First-principles data

NaInO2 (space group R-3m)
functional: r²SCANh
calculated minimum direct band gap: 3.61 eV
crystallographic density Dx: 5.75 g/cc
formation energy with respect to competing phases: -175 meV per atom
observed: band gap = 3.9 eV (rhombohedral delafossite, powder, diffuse reflectance spectroscopy)

Hf4ReOs4Sn (space group R-3m)
functional: r2SCAN
shear modulus μ: 113 GPa
modulus of elasticity: 291 GPa